DFT results

NdIrSi3 [I4mm] by r2SCAN -> formation energy -0.86 eV atom⁻¹
Lu1 O3 Pr1 [Pnma] by r²SCAN+rVV10 -> formation energy -3.78 eV atom⁻¹
Ag1 Ga5 Se8 [P$\bar{4}$2m] by r2SCAN -> formation energy -0.65 eV atom⁻¹
Hg4In5Te [C2/m] by r²SCAN+rVV10 -> formation energy -0.09 eV atom⁻¹
K1 S2 Sb1 [C2/c] by HSE06+D3 -> formation energy -0.84 eV atom⁻¹
Ge1 Pt3 [I4/mcm] by r2SCAN -> formation energy -0.31 eV atom⁻¹
B1 Hf4 N3 [C2/m] by r2SCAN -> formation energy -1.65 eV atom⁻¹
F1 La1 S1 [P4/nmm] by r²SCAN+rVV10 -> formation energy -3.50 eV atom⁻¹
Al2 F9 In1 [P$\bar{3}$c1] by r2SCAN -> formation energy -3.50 eV atom⁻¹
Bi1 N1 Zr3 [Cmcm] by r2SCAN -> formation energy -1.01 eV atom⁻¹
BaGeSi3O9 [P-6c2] by r2SCAN -> formation energy -2.87 eV atom⁻¹
Ga1 Pd1 [P2$_1$3] by revTPSS -> formation energy -0.73 eV atom⁻¹; vs experimental value: formation enthalpy -143.2 kJ/mol (powder, direct synthesis calorimetry)
Hf5 Pb2 [Cmcm] by r²SCAN+rVV10 -> formation energy -0.10 eV atom⁻¹
Al1 C2 Ti3 [P6$_3$/mmc] by r²SCAN+rVV10 -> formation energy -0.90 eV atom⁻¹
Sb3 Sc5 [P6$_3$/mcm] by r2SCAN -> formation energy -0.96 eV atom⁻¹; vs experimental value: Sb3 Sc5 (Pnma): formation enthalpy -763 kJ/mol (give or take 0.029, at 298 K, by direct synthesis calorimetry)
Ag2 Hg1 S1 Si1 Te3 [Cm] by r²SCAN+rVV10 -> formation energy -0.17 eV atom⁻¹
Li3Co3Ge6O16 [P21] by r²SCAN+U -> formation energy -1.84 eV atom⁻¹
Ba4Ga2O7 [P21/c] by HSE06 -> formation energy -2.49 eV atom⁻¹
Al1 Mo5 V6 [Immm] by r2SCAN -> formation energy -0.17 eV atom⁻¹
Al2 Se2 Te1 [I4$_1$md] by rev-vdW-DF2 -> formation energy -0.73 eV atom⁻¹
O5 Sb2 Si1 [C2/c] by HSE06 -> formation energy -1.84 eV atom⁻¹
triclinic Mg$_2$V$_2$O$_7$ by r2SCAN -> formation energy -2.77 eV atom⁻¹; vs experimental value: formation enthalpy -2835.9 kJ/mol, or -2.672 eV/atom (triclinic, 298 K)
Al1 Ge3 Nd3 [Cmcm] by r2SCAN -> formation energy -0.84 eV atom⁻¹
Hf2 In1 N2 Zr1 [P6$_3$/mmc] by r2SCAN -> formation energy -1.39 eV atom⁻¹